Task: estimate the DD-r²SCANH with spin-orbit coupling result for Ca2ScNbO6 in P21/c.
Answer: theoretical electronic band gap 5.72 eV

Task: estimate the r²SCAN result for SrCu₄Sn₂ in I4/mcm, No. 140.
Answer: E_f -0.23 eV/atom

Task: estimate the r²SCAN result for CaAlGeH in P4/nmm, No. 129.
Answer: shear modulus 34 GPa and modulus of elasticity 84 GPa

Q: What does isotropic Eliashberg theory in r²SCAN give for Sc₂MgO in P6₃/mmc, No. 194 (spin-orbit: if heavy)?
A: The r2SCAN superconducting transition temperature from isotropic Eliashberg theory including any spin-orbit correction is 0.0 K.

Task: estimate the r²SCAN result for CaAgSi2 in Cmcm.
Answer: bulk modulus B0 77 GPa

Q: What does PET-MAD, anharmonic (SCPH), static frequency at 300 K, on a structure that the potential relaxed and DFT didn't give for YAl₃B₄O₁₂ in R32, No. 155 (temperature: 300)?
A: The static SCPH frequency of the lowest zone-center optical mode at 300 K using an MLIP is 81 cm^-1.

Q: What does r²SCAN give for Ba₃Cu₄Sb₄ in C2/m, No. 12?
A: The volumetric mass density is 6.49 g/cm³, the energy above the convex hull of competing phases is 26 meV atom⁻¹, the cohesion energy is 3.57 eV/atom and the total DOS at the Fermi energy is 0.16 per eV per atom.

Task: estimate the r²SCAN result for Hf4ZrN6 in C2/m.
Answer: net magnetization 0.00 μ_B/atom

Task: estimate the strained cells' stresses (r²SCAN+rVV10) result for HfSnTe₄ in Cmc2₁, No. 36.
Answer: longitudinal elastic constant cl (input to AMSET) 49 GPa

Task: estimate the r²SCAN result for the (331) face of HfTaRe₂ in Fm-3m, No. 225.
Answer: electron work function 4.27 eV

Q: What does r²SCAN give for ZnBeSe₂ in I-42d, No. 122?
A: The κL along the highest-κ direction at 300 K (r2SCAN, BTE) is 18.07 W/m-K and the lattice thermal conductivity enhancement on isotopic purification at 300 K (r2SCAN) is 7.09 %.

Task: estimate the r²SCAN result for TiCoGa₅ in P4/mmm, No. 123.
Answer: volumetric mass density 7.24 g/cm³, energy above the convex hull of competing phases -6 meV atom⁻¹, cohesion energy 3.69 eV/atom and total DOS at the Fermi energy 0.35 per eV per atom

Task: estimate the HSE06 result for pyrochlore Dy₂V₂O₇ (remark: 4f levels left out).
Answer: theoretical minimum direct band gap 2.26 eV

Q: What does HSE06 give for ordered Mg₀.₂₅Zn₀.₇₅S in P-43m, No. 215?
A: The theoretical electronic band gap is 3.51 eV.
As measured, Mg0.25Zn0.75S (alloy, P63mc) has a band gap of 3.95 eV (film, 300 K, optical transmission).

Task: estimate the HSE06 result for hübnerite (MnWO₄) (temperature: 300) (remark: without scattering by spins).
Answer: κL along the highest-κL direction (BTE, HSE06, 300 K) 6.42 W/m-K, orientation-averaged phonon thermal conductivity at 300 K excluding phonon-isotope scattering (BTE with the HSE06 hybrid functional) 4.41 W/m-K, BTE-calculated a-axis lattice thermal conductivity κL at T = 300 K at the HSE06 level 4.09 W/m-K, b-axis lattice thermal conductivity at 300 K (HSE06, phonon BTE) 2.71 W/m-K and lattice thermal cond. κ_latt ∥ c (T = 300 K, HSE06, Boltzmann eq.) 6.38 W/m-K

Q: What does Boltzmann equation in PET-MAD, on a structure that the potential relaxed and DFT didn't give for Cu₂MgSiTe₄ in I-42m, No. 121 (temperature: 300)?
A: The MLIP-BTE ⟨κ_lat⟩ at 300 K is 7.88 W/m-K, the phonon thermal conductivity in the direction of highest conductivity at 300 K from Boltzmann transport calculations with an ML potential is 8.14 W/m-K, the smallest eigenvalue of κ_lat (ML potential, phonon BTE, T = 300 K) is 7.37 W/m-K, the anisotropy factor κ_lat(max)/κ_lat(min) at T = 300 K from the BTE with MLIP force constants is 1.10, the isotopically pure mean κL at 300 K (MLIP, BTE) is 8.07 W/m-K and the mean ratio of phonon linewidth to phonon frequency at 300 K from the Boltzmann equation with MLIP force constants is 1.10 %.